DFT results

TlSbTeO6 (P312), +2% biaxial strain in the (0001) plane, other dimensions held | HSEsol | computed electronic band gap 2.64 eV
Sr2Cd2SiGe (P4mm) | r²SCAN (remark: doubtful) | intrinsic resistivity at 300 K 70.4 μΩ cm
KSnFI2 (P2_1/m), +3% (001) biaxial strain, out-of-plane dimension fixed | GW (G0W0@r²SCAN) | computed minimum vertical band gap 4.051 eV
TiFeCoSi (F-43m) | LDA (remark: doubtful: the smearing may have much effect on the result) | net magnetic moment μ 0.23 μB/atom [observed: saturation moment per atom = 0.3108 μB (magnetometry)]
BaSnV2O8 (P-3m1) | HISS+SOC (remark: doubtful) | hole effective mass (harmonic mean over directions) 1.917 m0
AlGeO3 (P-31m), 5 GPa | PET-MAD-S 1.6 (machine-learned potential) | directionally averaged lattice thermal conductivity κL at 300 K 37.72 W/(m·K) | κL (⊥ c, 300 K) 45.19 W/(m·K) | phonon thermal conductivity along the c-axis at 300 K 22.79 W/(m·K) | orientation-averaged phonon thermal conductivity at 300 K for isotopically pure material 39.17 W/(m·K)
CaMn2P2 (P-3m1) | PET-OMat-S (machine-learned potential) | E_f -0.71 eV per atom
Ga2AlB2P5 (Cm) | PBEsol | lowest zone-center optical phonon frequency (negative if imaginary) 84.62 cm⁻¹
NbPdGeSi (Pmn2_1) | optB86b-vdW | D(E) averaged from about 0.2 eV below to about 0.2 eV above EF 0.809 states/eV per atom
BiSbGeO5 (Cm), +1.6% uniaxial strain along [001] | r²SCAN | computed minimum vertical band gap 2.828 eV
MgSb2 (Pna2_1) | PBEsol (remark: without LO-TO splitting) | ω_max(Γ) 267 cm⁻¹
MgHgZn2Se4 (P3m1) | MACE-MPA-0+D3(BJ) (machine-learned potential) | average volume per atom 25.2 Å^3/atom
Pd2CuIn (I4/mmm) | r²SCAN | ab-plane ρ × λ 14.18 10⁻¹⁶ Ω m² | (ρλ)_c 7.749 10⁻¹⁶ Ω m²
Mg3N2 (P6_3/mmc), +2% equibiaxial strain in (0001) | HSE06 | computed minimum vertical band gap 2.434 eV [observed: unstrained Mg3N2 (anti-bixbyite, Ia-3): band gap = 2.8 eV]
AgCuCdSiS4 (I-4) | PET-MAD-S 1.6+D3(BJ) (machine-learned potential) | lowest zone-center optical phonon frequency (negative if imaginary) 40.54 cm⁻¹ | directionally averaged lattice thermal conductivity κL at 300 K 0.858 W/(m·K) | κL (⊥ c, 300 K) 0.921 W/(m·K) | phonon thermal conductivity along the c-axis at 300 K 0.732 W/(m·K) | orientation-averaged phonon thermal conductivity at 300 K for isotopically pure material 0.861 W/(m·K)
Sr4PbTe4Se (Cm) | PBEsol | average volume per atom 34.4 Å^3/atom
YHf2B6 (P6/mmm) | r²SCAN | average volume per atom 10.5 Å^3/atom
Al2PSbO8 (Cmmm) | MACE-MPA-0 (machine-learned potential) | incompressibility 213 GPa
BaAg2Pb2 (I4/mmm) | PBEsol | average volume per atom 28.0 Å^3/atom
Zr2Co (I4/mcm) | HSE06 | lowest zone-center optical phonon frequency (negative if imaginary) 94.06 cm⁻¹
MnFeIr2 (I-4m2) | PBEsol (remark: doubtful) | elastic modulus C12 226.2 GPa | elastic modulus C13 173.9 GPa | elastic modulus C33 439.5 GPa | elastic modulus C44 211.3 GPa | largest atomic spin magnetic moment 2.173 μ_B | Poisson's ratio νH in the Hill approximation 0.238
CaCo2Si2 (I4/mmm), +1.2% equibiaxial strain in (001) | r²SCAN | lattice parameter a 3.912 angstrom | c-axis lattice parameter 9.793 angstrom | crystal density 4.745 g/cm3 | average nearest-neighbour interatomic distance 2.422 angstrom | shortest bond length from Si to its first coordination sphere 2.262 angstrom | maximum first-shell bond length around silicon 2.262 angstrom [observed: unstrained CaCo2Si2 (I4/mmm): a = 3.916, c = 9.918 Å (X-ray diffraction)]
B2 CoTi (Pm-3m) | PET-OMat-S (machine-learned potential) | maximum phonon frequency at Γ (simulation cell) 263.9 cm⁻¹
SrYCd4 (I-4m2), with the lattice vectors of SrYGa4 | r²SCAN | D(E) averaged from about 0.2 eV below to about 0.2 eV above EF 0.784 states/eV per atom